DFT results

- monoclinic Sb2SO6 (C2/c), biaxial ε_∥ = -2.25%, (010) plane: DFT (r2SCAN) mean atomic volume 14.0 A^3/atom
- rhombohedral ThOsH6 (R-3m), biaxial ε_∥ = +1%, (10-10) plane: DFT-PBEsol ΔE vs. the undeformed cell 1.094 meV/atom, average in-plane stress (tensile positive) 2.082 GPa
- monoclinic ordered MoTe0.25S0.25Se1.5 (Cm): rVV10 (remark: doubtful) m_e* 0.76 mₑ
- cubic PtAlPb (F-43m): OFR2 mean atomic volume 20.9 A^3/atom
- Cs2Na2SeTe (P4mm): hybrid DFT (HSE06) computed minimum direct energy gap 2.893 eV
- tetragonal Ba3La (I4/mmm): DFT-PBEsol E_form 0.16 eV/atom
- TiCd2 (P4/nmm), on the lattice of TiAg2: r2SCAN+rVV10 density of electronic states g(E) within roughly 0.2 eV on either side of the Fermi level 0.626 states/eV per atom
- trigonal Al6PAs2Sb3 (P3m1), biaxial ε_∥ = -1.5%, (0001) plane: DFT (r2SCAN) (remark: without LO-TO splitting) ω_max(Γ) 430 cm^-1
- TaIrGe (F-43m), +2% biaxial strain in the (110) plane, other dimensions held: DFT-PBEsol lowest optical-branch frequency at the BZ center (negative for an imaginary mode) 163.9 cm^-1, average high-frequency dielectric constant 18.91, directionally averaged long-wavelength refractive index 4.349
- tetragonal ordered Sr0.5Ca0.5MoO4 (I-4): DFT (r2SCAN) mean atomic volume 13.8 A^3/atom
- trigonal NiAgBi2 (P-3m1): WC computed band gap 0.00 eV
- alpha-quartz silicon dioxide, at 1.5 gigapascals: PET-OMAD-S (machine-learned potential) elastic tensor component C44 51.46 GPa, Voigt-Reuss-Hill Poisson ratio ν_VRH 0.133, longitudinal sound speed in the polycrystalline material 5.650 km/s, polycrystalline transverse sound velocity 3.676 km/s, elastic Debye temperature θ_D 519.2 K [lab value: SiO2 (P3121) at ambient pressure: transverse speed of sound = 4.09 km/s (295 K, Voigt-Reuss-Hill average of measured elastic constants); SiO2 (hexagonal, P3121) at ambient pressure: Debye temperature = 602 K (from elastic constants, from elastic data); SiO2 (quartz, P3121) at ambient pressure: longitudinal speed of sound = 6.05 km/s (isotropic average); SiO2 (quartz, trigonal, P3121) at ambient pressure: C44 = 58.2 GPa (single crystal, 298 K); SiO2 (α-quartz, P3121) at ambient pressure: Poisson's ratio = 0.078 (single crystal, 298 K, adiabatic, isotropic average from single-crystal data)]
- orthorhombic NiAuIn (Imma), uniaxial strain ε = +1% along [010]: DFT (r2SCAN) (remark: without LO-TO splitting) ω_max(Γ) 246 cm^-1
- trigonal Mn3HgS2Te2 (P3m1): optB88-vdW (remark: not the ground state) net magnetic moment μ 1.85 μB per atom
- monoclinic ordered Sn0.5Ge0.5 (C2/m), at 6 gigapascals: DFT-PBEsol lowest optical-branch frequency at the BZ center (negative for an imaginary mode) 29.28 cm^-1
- tetragonal ordered SrS0.2Se0.8 (I4/mmm), at 1 gigapascals: hybrid DFT (HSE06) mean atomic volume 29.5 A^3/atom
- tetragonal Pd7Pb (I4/mmm): GFN1-xTB (tight binding) (remark: without LO-TO splitting) ω_max(Γ) 181 cm^-1
- orthorhombic CSi11 (Pmm2): DFT-PBEsol elastic Debye temperature θ_D 648.6 K
- diamond (carbon), biaxial ε_∥ = -3%, (110) plane: DFT-PBEsol ΔE vs. the undeformed cell 42.50 meV/atom, average in-plane stress (tensile positive) -42.20 GPa
- VPd2 (Immm), -0.8% uniaxial strain along [001]: hybrid DFT (HSE06) mean atomic volume 14.0 A^3/atom [lab value: unstrained VPd2 (Immm): volume = 14.18 Å³/atom (diffraction)]
- tetragonal PtCoSi (P4/nmm): HISS+SOC computed band gap 0.00 eV
- orthorhombic V2Ir3 (Immm), at 12 gigapascals: hybrid DFT (HSE06) mean atomic volume 13.2 A^3/atom
- rhombohedral KScSeTe (R3m): DFT-PBEsol mean atomic volume 28.1 A^3/atom
- monoclinic MgGeP2O8 (C2/m), uniaxial strain ε = -1% along [001]: hybrid DFT (HSE06) computed band gap 5.50 eV
- tetragonal MnMoAl (P4/nmm): DFT-PBEsol density of electronic states g(E) within roughly 0.2 eV on either side of the Fermi level 0.843 states/eV per atom, G_H 95.59 GPa, Young's modulus (Voigt–Reuss–Hill average) 247.4 GPa, elastic tensor component C11 316.5 GPa, elastic tensor component C12 113.2 GPa, elastic tensor component C13 168.2 GPa
- rhombohedral GaAlNSb (R3m): r2SCAN+SOC mean atomic volume 18.6 A^3/atom
- 3R-tungsten disulphide, uniaxial strain ε = -1.6% along [1-100]: GFN1-xTB (tight binding) (remark: doubtful: it relaxed to a cell whose proportions differ from the given one's by over 8%) mean atomic volume 16.8 A^3/atom [lab value: unstrained WS2 (R3m): volume = 17.74 Å³/atom (diffraction)]
- NbInGa (Cmcm): hybrid DFT (HSE06) mean atomic volume 18.3 A^3/atom
- rhombohedral SrCO3 (strontium carbonate) (R3m): HSE06+BSE E_b (lowest direct exciton) 2.238 eV, n at 589 nm including e–h interaction 1.780 [lab value: SrCO3 (aragonite type, Pnma): refractive index = 1.62 (average over the principal directions)]
- tetragonal Nb3IrPt2 (P4/mmm): DFT-PBEsol mean atomic volume 15.8 A^3/atom
- orthorhombic CdZn2S3 (Imm2): DFT (r2SCAN) computed minimum direct energy gap 2.136 eV
- tetragonal AcAgOSe (P4/nmm), biaxial ε_∥ = +0.5%, (110) plane: DFT (r2SCAN) ε(0) 20.0